DFT results

When hexagonal intermetallic Rh3Co7 (No. 187) is calculated with DFT (PBEsol), the D(E) averaged from about 0.4 eV below to about 0.4 eV above EF is 1.173 states/eV per atom, the spin polarization around the Fermi energy is -15.53 % and the maximum local spin moment is 1.798 Bohr magnetons.

When an In substitutional on Ge in rhombohedral lithium barium cadmium germanide Li2BaCd2Ge2 (No. 166) (substituted fraction x = 1/8) is calculated with DFT-LDA, the D(E) averaged from about 0.4 eV below to about 0.4 eV above EF is 0.289 states/eV per atom.

We ran DFT (PBEsol) on an Ag substitutional on Si in B20 nickel monosilicide (No. 198) (substituted fraction x = 1/16) and found that its D(E) averaged from about 0.4 eV below to about 0.4 eV above EF is 0.331 states/eV per atom.

We ran DFT (PBEsol) on an In substitutional on Zn (next to 12 Zn) in cubic intermetallic TaZn7 (No. 225) (substituted fraction x = 1/28) and found that its D(E) averaged from about 0.4 eV below to about 0.4 eV above EF is 0.337 states/eV per atom.

We ran HISS on a neutral missing Al atom in tetragonal intermetallic CoCu6Al (No. 123) (simulation box of 32 atoms) and found that its D(E) averaged from about 0.4 eV below to about 0.4 eV above EF is 0.221 states/eV per atom, its net spin magnetization integrated over the cell is 0.000 Bohr magnetons and its maximum local spin moment is 1.986 Bohr magnetons.

We ran vdW-DF3-opt1 on Si substituting for Pt in PtIn2 (Fm-3m) (12.5% Si) and found that its D(E) averaged from about 0.4 eV below to about 0.4 eV above EF is 0.378 states/eV per atom.

When V substituting for W in hP12-WB2 (P63/mmc) (1 in 16) is calculated with DFT (r2SCAN), the D(E) averaged from about 0.4 eV below to about 0.4 eV above EF is 0.256 states/eV per atom.

When a Ca substitutional on Ag in cubic intermetallic AgSnBi (No. 216) (substituted fraction x = 1/8) is calculated with LAK, the D(E) averaged from about 0.4 eV below to about 0.4 eV above EF is 0.329 states/eV per atom.

Experimentally, YMn6Ge6 (P6/mmm) has an ordered moment of 1.98 μB (for Mn, 2 K, neutron diffraction). We ran hybrid DFT (HSE06) on hexagonal yttrium manganese germanide YMn6Ge6 (No. 191) (remark: doubtful: it relaxed to a cell whose proportions differ from the given one's by over 8%) and found that its D(E) averaged from about 0.4 eV below to about 0.4 eV above EF is 0.327 states/eV per atom, its spin polarization around the Fermi energy is -4.52 % and its maximum local spin moment is 4.102 Bohr magnetons.

We ran HSEsol on CoPt7 (Fm-3m) and found that its D(E) averaged from about 0.4 eV below to about 0.4 eV above EF is 0.583 states/eV per atom, its spin polarization around the Fermi energy is -25.25 % and its maximum local spin moment is 2.511 Bohr magnetons.

We ran hybrid DFT (HSE06) on rhombohedral intermetallic Co2PtNiAl4 (No. 166) and found that its D(E) averaged from about 0.4 eV below to about 0.4 eV above EF is 0.190 states/eV per atom, its spin polarization around the Fermi energy is 25.35 % and its maximum local spin moment is 1.527 Bohr magnetons.

When Nb substituting for Ti (site 4 of 4) in Ti4O7 (P-1) (1 in 16) is calculated with r2SCAN+rVV10, the D(E) averaged from about 0.4 eV below to about 0.4 eV above EF is 0.467 states/eV per atom, the spin polarization around the Fermi energy is 24.33 %, the net spin magnetization integrated over the cell is 3.214 Bohr magnetons and the maximum local spin moment is 0.421 Bohr magnetons.